DFT results

formula  symmetry  system  theory  remark  result  experiment
pyrochlore Tl2Mn2O7  -  -  PBE+U  -  lattice constant a 10.08 Å  a = 9.89 Å
BiSbSe2Te  R3m  -0.75% biaxial strain in the (0001) plane  PBE+D3(BJ)  -  lattice constant a 4.140 Å; lattice constant c 28.99 Å; density 7.133 g/cm³; mean distance to the nearest neighbour 2.900 Å; shortest distance from Sb to its first shell of neighbours 2.817 Å; longest distance from Sb to its first shell of neighbours 3.132 Å  unstrained BiSbSe2Te (R3m): a = 4.16, c = 29.41 Å (powder XRD of crushed crystals)
manganese disulfide  Fd-3m  -  DFT (PBE)  -  lattice constant a 9.609 Å; density 3.565 g/cm³; mean distance to the nearest neighbour 2.340 Å  MnS2 (hauerite, Pa-3): density 3.46 g/cm³ (specific gravity)
θ-aluminium oxide  -  +3% biaxial strain in the (001) plane  DFT (PBEsol)  -  lattice constant a 12.16 Å; lattice constant b 3.009 Å; lattice constant c 5.567 Å; density 3.433 g/cm³; mean distance to the nearest neighbour 1.806 Å; shortest distance from O to its first shell of neighbours 1.764 Å  Al2O3 (C2/m): a = 11.854, b = 2.904, c = 5.622 Å (neutron powder diffraction, on the paper's own axes); unstrained Al2O3 (θ, C2/m): density 3.69 g/cm³
InF3  Pm-3m  -  DFT (PBE)  -  lattice constant a 4.193 Å; density 3.870 g/cm³; mean distance to the nearest neighbour 2.097 Å; shortest distance from In to its first shell of neighbours 2.097 Å; longest distance from In to its first shell of neighbours 2.097 Å  InF3 (hexagonal, R-3c): density 4.39 g/cm³ (298 K)
PdCd3  Pm-3m  -  DFT (PBEsol)  -  lattice constant a 4.161 Å; density 10.23 g/cm³; mean distance to the nearest neighbour 2.942 Å; shortest distance from Pd to its first shell of neighbours 2.942 Å; longest distance from Pd to its first shell of neighbours 2.942 Å  -
ilmenite-type CoMnO3  -  -1.6% biaxial strain in the (0001) plane  DFT (PBEsol)  not the ground state  lattice constant a 4.772 Å; lattice constant c 13.93 Å; density 5.872 g/cm³; mean distance to the nearest neighbour 1.894 Å; shortest distance from Mn to its first shell of neighbours 1.877 Å; longest distance from Mn to its first shell of neighbours 1.924 Å  unstrained CoMnO3 (ilmenite, R-3): a = 4.933, c = 13.71 Å (298 K)
Ni3S4  Fd-3m  -  DFT (PBEsol)  -  lattice constant a 9.308 Å; density 5.013 g/cm³; mean distance to the nearest neighbour 2.180 Å  a = 9.48 Å, density 4.7 g/cm³
TiAl3C3  P63/mmc  -  DFT (PBE)  -  lattice constant a 3.310 Å; lattice constant c 16.34 Å; density 3.531 g/cm³; mean distance to the nearest neighbour 2.042 Å; shortest distance from Al to its first shell of neighbours 1.911 Å; longest distance from Al to its first shell of neighbours 2.034 Å  -
Pt3Pd3GeSi2  P-62m  +2.4% biaxial strain in the (0001) plane  r2SCAN meta-GGA  -  lattice constant a 6.603 Å; lattice constant c 3.567 Å; density 12.74 g/cm³; mean distance to the nearest neighbour 2.473 Å; shortest distance from Pd to its first shell of neighbours 2.577 Å; longest distance from Pd to its first shell of neighbours 2.913 Å  -
Fe3CoMn2  P3m1  -  DFT (PBEsol)  -  lattice constant a 2.435 Å; lattice constant c 11.65 Å; density 9.340 g/cm³; mean distance to the nearest neighbour 2.373 Å  -
Hf2SSe3  -  2D sheet  DFT (PBE)  -  lattice constant a 3.743 Å; lattice constant b 12.95 Å; mean distance to the nearest neighbour 2.630 Å; height between the outermost atoms 3.261 Å  -
LuTa3O9  P2_1/m  -0.75% biaxial strain in the (100) plane  r2SCAN meta-GGA  -  lattice constant a 5.232 Å; lattice constant b 7.366 Å; lattice constant c 8.168 Å; density 9.102 g/cm³; mean distance to the nearest neighbour 1.956 Å; shortest distance from Lu to its first shell of neighbours 2.277 Å  -
CdZn4SSe4  R3m  +0.75% uniaxial strain along [0001]  DFT (PBE)  -  lattice constant a 4.063 Å; lattice constant c 50.65 Å; density 4.967 g/cm³; mean distance to the nearest neighbour 2.471 Å; shortest distance from S to its first shell of neighbours 2.364 Å; longest distance from S to its first shell of neighbours 2.448 Å  -
La2FeAlO6  P4/mmm  at 4 GPa  DFT (PBEsol)  -  lattice constant a 3.754 Å; lattice constant c 7.562 Å; density 7.113 g/cm³; mean distance to the nearest neighbour 2.029 Å; shortest distance from Al to its first shell of neighbours 1.864 Å; longest distance from Al to its first shell of neighbours 1.877 Å  -
Hf2ZrTiN4  Cm  -1.5% biaxial strain in the (010) plane  DFT (PBEsol)  -  lattice constant a 10.25 Å; lattice constant b 3.179 Å; lattice constant c 5.380 Å; density 10.62 g/cm³; mean distance to the nearest neighbour 2.169 Å; shortest distance from Hf to its first shell of neighbours 2.168 Å  -
BaSrHf2O6  Pmm2  +3% biaxial strain in the (100) plane  DFT (PBE)  -  lattice constant a 4.120 Å; lattice constant b 8.610 Å; lattice constant c 4.305 Å; density 7.372 g/cm³; mean distance to the nearest neighbour 2.237 Å; shortest distance from Sr to its first shell of neighbours 2.724 Å  -
AlGaP2  P-4m2  -  DFT (PBE)  -  lattice constant a 3.896 Å; lattice constant c 5.504 Å; density 3.153 g/cm³; mean distance to the nearest neighbour 2.383 Å  -
Ga2AlP3  I-4m2  +2% biaxial strain in the (110) plane  DFT (PBEsol)  -  lattice constant a 3.857 Å; lattice constant c 16.66 Å; density 3.479 g/cm³; mean distance to the nearest neighbour 2.375 Å; shortest distance from P to its first shell of neighbours 2.373 Å; longest distance from P to its first shell of neighbours 2.380 Å  -
W3MoGeSi7  Cm  +2.4% biaxial strain in the (001) plane  r2SCAN meta-GGA  -  lattice constant a 12.77 Å; lattice constant b 3.302 Å; lattice constant c 8.437 Å; density 8.955 g/cm³; mean distance to the nearest neighbour 2.596 Å; shortest distance from W to its first shell of neighbours 2.601 Å  -
NbMoS2Se2  P3m1  +0.8% biaxial strain in the (0001) plane  PBE+D3(BJ)  -  lattice constant a 3.313 Å; lattice constant c 12.27 Å; density 5.850 g/cm³; mean distance to the nearest neighbour 2.481 Å; shortest distance from Se to its first shell of neighbours 2.544 Å; longest distance from Se to its first shell of neighbours 2.589 Å  -
HfZrW2Mo2  Imm2  at 9 GPa  r2SCAN meta-GGA  -  lattice constant a 5.275 Å; lattice constant b 5.326 Å; lattice constant c 7.495 Å; density 13.08 g/cm³; mean distance to the nearest neighbour 2.795 Å; shortest distance from W to its first shell of neighbours 2.650 Å  -
norsethite BaMgC2O6  R-3m  +1.5% biaxial strain in the (10-10) plane  DFT (PBE)  -  lattice constant a 5.066 Å; lattice constant c 17.12 Å; density 3.645 g/cm³; mean distance to the nearest neighbour 1.542 Å; shortest distance from Ba to its first shell of neighbours 2.975 Å; longest distance from Ba to its first shell of neighbours 3.358 Å  unstrained BaMgC2O6 (norsethite): density 3.838 g/cm³ (298 K, X-ray cell volume); unstrained BaMgC2O6 (R-3m): a = 5.022, c = 16.77 Å (diffraction)
w-BN  P63mc  -0.75% biaxial strain in the (0001) plane  DFT (PBEsol)  -  lattice constant a 2.523 Å; lattice constant c 4.208 Å; density 3.553 g/cm³; mean distance to the nearest neighbour 1.550 Å; shortest distance from N to its first shell of neighbours 1.550 Å; longest distance from N to its first shell of neighbours 1.574 Å  unstrained BN (w-BN, P63mc): a = 2.55, c = 4.213 Å (298 K, X-ray structural analysis); unstrained BN (wurtzite, P63mc): density 3.48 g/cm³ (300 K)